{"formula": "Sc2Zr3Sn4", "sg": "P21/c", "case": "Sn-119 Moessbauer spectrometry", "xc": "DFT-r2SCAN", "average isomer shift relative to CaSnO3 or SnO2 [mm/s]": 1.79}
{"formula": "CoP4", "sg": "P21/c", "xc": "DFT-r2SCAN", "Co 3d partial density of states at the Fermi level per eV per Co atom": 0.096, "P 3p partial density of states at the Fermi level per eV per P atom": 0.032}
{"formula": "Zr2SnN", "sg": "R-3m", "xc": "DFT-r2SCAN", "main component Vzz of the EFG tensor at Zr [×10²¹ V/m²]": 1.15, "Zr-site field-gradient asymmetry parameter": 0.00, "unsigned quadrupole coupling constant (QCC) of Zr [MHz]": 4.90, "position of the highest-frequency peak in the zirconium NQR spectrum [MHz]": 1.47, "main component Vzz of the EFG tensor at Sn [×10²¹ V/m²]": -29.6, "Sn-site field-gradient asymmetry parameter": 0.00}
{"formula": "TiIr2Pt", "sg": "P4/mmm", "xc": "DFT-r2SCAN", "average net Bader charge per Ti atom [e]": 1.66, "average net Bader charge per Ir atom [e]": -0.51, "average net Bader charge per Pt atom [e]": -0.64}
{"formula": "YPSe2S2", "sg": "P-1", "xc": "r2SCAN+rVV10", "single-crystal elastic constant C24 [GPa]": -1.3, "single-crystal elastic constant C25 [GPa]": 1.7, "single-crystal elastic constant C26 [GPa]": -7.5, "single-crystal elastic constant C34 [GPa]": 1.6, "single-crystal elastic constant C35 [GPa]": -2.1, "single-crystal elastic constant C36 [GPa]": 0.1}
{"formula": "La2Ni3CuSn4", "sg": "P-4m2", "xc": "DFT-r2SCAN", "bandgap calculated with spin–orbit coupling (SOC) [eV]": 0.00}
{"formula": "Mg6MnGa2", "sg": "Cm", "xc": "DFT-r2SCAN", "remark": "metallic, and in good metals electrons carry most of the heat", "Pugh's ratio B/G": 1.89, "longitudinal wave velocity [km/s]": 5.04, "transverse speed of sound [km/s]": 2.80, "average sound velocity [km/s]": 3.12, "Debye temperature TD [K]": 345, "minimum lattice contribution to the thermal conductivity [W/m·K]": 0.81}
{"formula": "dimer-phase Cs3Sb2I9", "observed": "Cs3Sb2I9 (P-3m1): volume = 45.73 Å³/atom (diffraction)", "xc": "r2SCAN+rVV10", "average volume per atom [A^3/atom]": 44.7}
{"formula": "cubic Mg3B7O13Br boracite", "xc": "DFT-HSE06", "computed smallest direct gap [eV]": 7.91, "bandgap calculated with spin–orbit coupling (SOC) [eV]": 7.90}
{"formula": "BaIr4In2Ge4", "sg": "I-42m", "xc": "DFT-r2SCAN", "hole effective mass mh* in the (001) plane [m_0]": 0.50, "mh* (∥ c) [m_0]": 0.24}
{"formula": "Sc3Ir4Zn", "sg": "R-3m", "xc": "DFT-r2SCAN", "average Bader volume per Sc atom [Å3]": 9.1, "average Bader volume per Ir atom [Å3]": 21.9, "average Bader volume per Zn atom [Å3]": 11.2}
{"formula": "Nb2CoNi3", "sg": "P63/mmc", "xc": "DFT-r2SCAN", "computed band-gap energy [eV]": 0.00}
{"formula": "Au2GaSn8", "sg": "C2/m", "xc": "DFT-r2SCAN", "CIE 1976 lightness": 91, "CIE 1976 a* coordinate": 1, "yellowness (b*)": 3, "colour coordinate C* (CIELAB)": 3}
{"formula": "KCuP2Se5", "sg": "P21/c", "xc": "r2SCAN+rVV10 shifted to the HSE06 gap", "computed absorption onset energy minus bandgap [eV]": 0.05, "direct-transition absorption onset at α = 10 × 10⁴ cm⁻¹ [eV]": 3.01, "optical absorption coefficient for vertical transitions at a wavelength of 589 nm [per μm]": 0.00, "ideal solar cell efficiency for a 0.5 μm thick absorber with direct absorption only [%]": 14.5}
{"formula": "Ba3AcMn2O8", "sg": "Amm2", "xc": "r2SCAN+U", "DOS at the Fermi level [per eV per atom]": 0.040}
{"formula": "Y3Rh4Si4", "sg": "Immm", "xc": "DFT-r2SCAN", "average net Bader charge per Y atom [e]": 1.79, "average net Bader charge per Rh atom [e]": -1.35, "average net Bader charge per Si atom [e]": 0.01}
{"formula": "PdAg2F", "sg": "P4/mmm", "xc": "DFT-r2SCAN", "4d orbital population per Pd atom (occupied states)": 9.5, "Pd 4d-band center vs. EF (occupied states) [eV]": -1.88, "4d orbital population per Ag atom (occupied states)": 9.9, "Ag 4d-band center vs. EF (occupied states) [eV]": -3.53, "2p orbital population per F atom (occupied states)": 5.7, "F 2p-band center vs. EF (occupied states) [eV]": -4.54}
{"formula": "Ra2ThS4", "sg": "Pbam", "xc": "r2SCAN+SOC", "valence-band spin-splitting energy [meV]": 0.00, "valence-band linear Rashba/Dresselhaus spin-splitting coefficient [eV Å]": 0.00, "conduction-band spin splitting [meV]": 0.00, "CB spin-splitting coefficient α [eV Å]": 0.00}
{"formula": "HPC-Bi2O3", "xc": "DFT-r2SCAN", "CBM effective mass [m_0]": 0.44}
{"formula": "Ba2MgSbO6", "sg": "Fm-3m", "xc": "DFT-HSE06", "magnitude of the largest O magnetic moment within atomic spheres [Bohr magnetons]": 0.17}
{"formula": "Laves phase Mg2Cu3Si", "xc": "DFT-r2SCAN", "reflectivity at 450 nm [%]": 64, "reflectivity at 550 nm [%]": 63, "reflectivity at 633 nm [%]": 57, "reflectivity at 650 nm [%]": 57}
{"formula": "SrAu3Al2", "sg": "Pnma", "xc": "DFT-r2SCAN", "minimum gold–aluminum bond distance d_min [angstrom]": 2.53, "minimum strontium–gold bond distance d_min [angstrom]": 3.29}
{"formula": "RbIn2NpCl6", "sg": "R3", "xc": "DFT-HSE06", "computed smallest direct gap [eV]": 3.61}
{"formula": "LaPd2BiAs", "sg": "P4/nmm", "xc": "DFT-r2SCAN", "average volume per atom [A^3/atom]": 22.3}
{"formula": "Mg8RuGa2", "sg": "C2/m", "xc": "DFT-r2SCAN", "product of resistivity and electron mean free path along the least favourable axis [×10⁻¹⁶ Ω m²]": 20.1}
{"formula": "Sc5Pd9Si7", "sg": "P-6", "xc": "DFT-r2SCAN", "product of resistivity and electron mean free path along the least favourable axis [×10⁻¹⁶ Ω m²]": 73.5}
{"formula": "BaTi2P2O", "sg": "P4/mmm", "xc": "DFT-r2SCAN", "average net Bader charge per Ba atom [e]": 1.40, "average net Bader charge per Ti atom [e]": 1.61, "average net Bader charge per P atom [e]": -1.62, "average net Bader charge per O atom [e]": -1.38}
{"formula": "BiSBr", "sg": "Pnma", "xc": "r2SCAN shifted to the HSE06 gap+SOC", "computed absorption onset energy minus bandgap [eV]": 0.12, "direct-transition absorption onset at α = 10 × 10⁴ cm⁻¹ [eV]": 2.45, "optical absorption coefficient for vertical transitions at a wavelength of 589 nm [per μm]": 1.9, "ideal solar cell efficiency for a 0.5 μm thick absorber with direct absorption only [%]": 20.6}
{"formula": "SrFe2In3", "sg": "Cmcm", "xc": "DFT-r2SCAN", "DOS at the Fermi level [per eV per atom]": 0.50}
{"formula": "VRh2Pd", "sg": "P4/mmm", "xc": "DFT-r2SCAN", "single-crystal elastic constant C11 [GPa]": 359, "single-crystal elastic constant C12 [GPa]": 170, "single-crystal elastic constant C13 [GPa]": 181, "single-crystal elastic constant C33 [GPa]": 360, "single-crystal elastic constant C44 [GPa]": 159, "single-crystal elastic constant C66 [GPa]": 162}
{"formula": "Ca2Ga5Ge", "sg": "Cmcm", "xc": "DFT-r2SCAN", "abs. cross section per particle volume (small sphere in water, 400–700 nm) [μm²/μm³]": 10, "abs. cross section per particle volume (small sphere in water, 700–1350 nm) [μm²/μm³]": 4.3}
{"formula": "YMgAu4Ga2", "sg": "R-3m", "xc": "DFT-r2SCAN", "average volume per atom [A^3/atom]": 18.7}